DFT (LDA) run on B3COs2 [#31], at 8 GPa finished: density of states N(E) averaged over approximately E_F ± 0.4 eV = 0.365 states/eV per atom
LDA (VWN) run on N4Nb3Ta [#5], ordered, space group C2, 38% unlike pairs finished: density of states N(E) averaged over approximately E_F ± 0.4 eV = 0.117 states/eV per atom
DFT-PBE run on HfS8Ta2Zr [#10], [010] axis strained uniaxially by -1% finished: density of states N(E) averaged over approximately E_F ± 0.4 eV = 0.337 states/eV per atom
DFT-PBEsol run on O4PV [#65], (001)-plane biaxial strain: -1.2% finished: density of states N(E) averaged over approximately E_F ± 0.4 eV = 0.345 states/eV per atom, largest single-site spin moment (m_max) = 1.084 μ_B, energy difference ΔE with respect to the unstrained lattice = 4.074 meV/atom, mean in-plane stress σ_∥ (positive = tensile) = -6.629 GPa; vs expt.: unstrained O4PV (Cmcm): ordered moment 0.8 μB (for V, 2 K, neutron powder diffraction)
PBE+D3(BJ) run on Mo3ReS8 [#187], (0001) biaxial strain, ε_∥ = +3%, ε_⊥ = 0 (remark: doubtful) finished: density of states N(E) averaged over approximately E_F ± 0.4 eV = 0.264 states/eV per atom, spin polarization ratio near the Fermi energy = 17.52 %
vdW-DF-cx run on TaWN2 [Amm2], on the lattice of TaNbN2 finished: density of states N(E) averaged over approximately E_F ± 0.4 eV = 0.393 states/eV per atom
DFT-PBEsol run on Nb2Ru9Ta [#65], (100)-plane biaxial strain: +0.8% finished: density of states N(E) averaged over approximately E_F ± 0.4 eV = 1.133 states/eV per atom, energy difference ΔE with respect to the unstrained lattice = 2.941 meV/atom, mean in-plane stress σ_∥ (positive = tensile) = 4.478 GPa
PBE+SOC run on Mo3TaTe8 [#187] (remark: doubtful) finished: density of states N(E) averaged over approximately E_F ± 0.4 eV = 0.252 states/eV per atom
DFT-PBEsol run on Ag2Mg [#227] (remark: doubtful: the k-mesh, or the interpolation on it, may be too coarse) finished: density of states N(E) averaged over approximately E_F ± 0.4 eV = 0.406 states/eV per atom
optB88-vdW run on NbMo2WSe8 [Pmm2], +1.5% biaxial strain in the (010) plane, other dimensions held finished: density of states N(E) averaged over approximately E_F ± 0.4 eV = 0.335 states/eV per atom
DFT-PBEsol run on spinel copper thiochromite, Fd-3m symmetry before optimization finished: density of states N(E) averaged over approximately E_F ± 0.4 eV = 0.414 states/eV per atom, spin polarization ratio near the Fermi energy = 81.48 %, largest single-site spin moment (m_max) = 2.645 μ_B
DFT-r2SCAN run on Sc [P6/mmm] finished: density of states N(E) averaged over approximately E_F ± 0.4 eV = 1.679 states/eV per atom, Hill shear modulus = 31.60 GPa, VRH Young's modulus = 79.61 GPa, E − E_hcp = 43.54 meV/atom, Poisson's ratio ν_H in the Hill approximation = 0.260, longitudinal sound speed in the polycrystalline material = 5.668 km/s; vs expt.: Sc (P63/mmc): Young's modulus 79 GPa, Poisson's ratio 0.279 (polycrystal, 295 K), longitudinal speed of sound 5.57 km/s (polycrystal, transducer transit time); Sc (α, close-packed hexagonal, P63/mmc): shear modulus 29.1 GPa (300 K)
optB88-vdW run on C2Ge5Si5Sn2 [#160], [0001] axis strained uniaxially by +1% finished: density of states N(E) averaged over approximately E_F ± 0.4 eV = 0.103 states/eV per atom
PBE+D3 run on As4SSe [#164] finished: density of states N(E) averaged over approximately E_F ± 0.4 eV = 0.348 states/eV per atom
TPSS run on Bi2SbSe3 [#156], at the lattice parameters of Bi2SbTe3 finished: density of states N(E) averaged over approximately E_F ± 0.4 eV = 0.138 states/eV per atom
DFT-PBEsol run on GaInSb2 [#21], +4.5% shear deformation between [010] and [100] finished: density of states N(E) averaged over approximately E_F ± 0.4 eV = 0.413 states/eV per atom, energy difference ΔE with respect to the unstrained lattice = 3.318 meV/atom, σ_shear = 0.939 GPa
DFT-PBE run on Nb2Se6Zn [#136] finished: density of states N(E) averaged over approximately E_F ± 0.4 eV = 0.488 states/eV per atom
DFT-PBEsol run on Mn2Ta [#194] finished: density of states N(E) averaged over approximately E_F ± 0.4 eV = 1.418 states/eV per atom, spin polarization ratio near the Fermi energy = 0.08 %
DFT-r2SCAN run on Ta2W3Ge5Si5 [Cm], -3.6% uniaxial strain along [010] finished: density of states N(E) averaged over approximately E_F ± 0.4 eV = 0.240 states/eV per atom
DFT (LDA) run on PtBi2 [P31m] finished: density of states N(E) averaged over approximately E_F ± 0.4 eV = 0.417 states/eV per atom
DFT-PBE run on Ta3CN2 [P63/mmc] finished: density of states N(E) averaged over approximately E_F ± 0.4 eV = 0.367 states/eV per atom
AM05 run on Nb2TiVO8 [Pmmm] finished: density of states N(E) averaged over approximately E_F ± 0.4 eV = 0.511 states/eV per atom, spin polarization ratio near the Fermi energy = 43.50 %, largest single-site spin moment (m_max) = 1.089 μ_B
DFT-PBEsol run on NbO8Zr3 [#139], at 4.5 GPa finished: density of states N(E) averaged over approximately E_F ± 0.4 eV = 0.329 states/eV per atom
DFT-PBEsol run on CGeSi2 [#156], [1-100] axis strained uniaxially by +2.25% finished: density of states N(E) averaged over approximately E_F ± 0.4 eV = 0.220 states/eV per atom, energy difference ΔE with respect to the unstrained lattice = 2.571 meV/atom, uniaxial stress (+ tensile, − compressive) = 2.358 GPa
AM05 run on Hf5N6Ti [#123], [100] axis strained uniaxially by -2% finished: density of states N(E) averaged over approximately E_F ± 0.4 eV = 0.322 states/eV per atom, energy difference ΔE with respect to the unstrained lattice = 5.376 meV/atom, uniaxial stress (+ tensile, − compressive) = -8.130 GPa
DFT (LDA) run on ThCr2Si2-type As2BaCo2 [#139], without spin polarization (remark: doubtful) finished: density of states N(E) averaged over approximately E_F ± 0.4 eV = 0.873 states/eV per atom
LAK run on Al2La3O9Ti [#65] finished: density of states N(E) averaged over approximately E_F ± 0.4 eV = 0.167 states/eV per atom, spin polarization ratio near the Fermi energy = 64.77 %, largest single-site spin moment (m_max) = 0.717 μ_B
DFT-PBE run on HfZr2N3 [P-3m1], +1% biaxial strain in the (0001) plane finished: density of states N(E) averaged over approximately E_F ± 0.4 eV = 0.333 states/eV per atom, energy difference ΔE with respect to the unstrained lattice = 2.932 meV/atom, mean in-plane stress σ_∥ (positive = tensile) = 4.175 GPa
revPBE run on Fe2IrPd [P4/mmm], +0.8% biaxial strain in the (001) plane (remark: doubtful: the average over energy may be far from the value at the Fermi level itself, and can even change the other way) finished: density of states N(E) averaged over approximately E_F ± 0.4 eV = 0.759 states/eV per atom
DFT-PBE run on Mo5N8W3 [#8] finished: density of states N(E) averaged over approximately E_F ± 0.4 eV = 0.391 states/eV per atom
DFT-PBE run on V2W2SSe7 [P3m1] finished: density of states N(E) averaged over approximately E_F ± 0.4 eV = 0.250 states/eV per atom, spin polarization ratio near the Fermi energy = -18.63 %, largest single-site spin moment (m_max) = 1.072 μ_B
DFT-r2SCAN run on Mg3FeB8 [Cmmm] finished: density of states N(E) averaged over approximately E_F ± 0.4 eV = 0.266 states/eV per atom, spin polarization ratio near the Fermi energy = -12.79 %, largest single-site spin moment (m_max) = 2.962 μ_B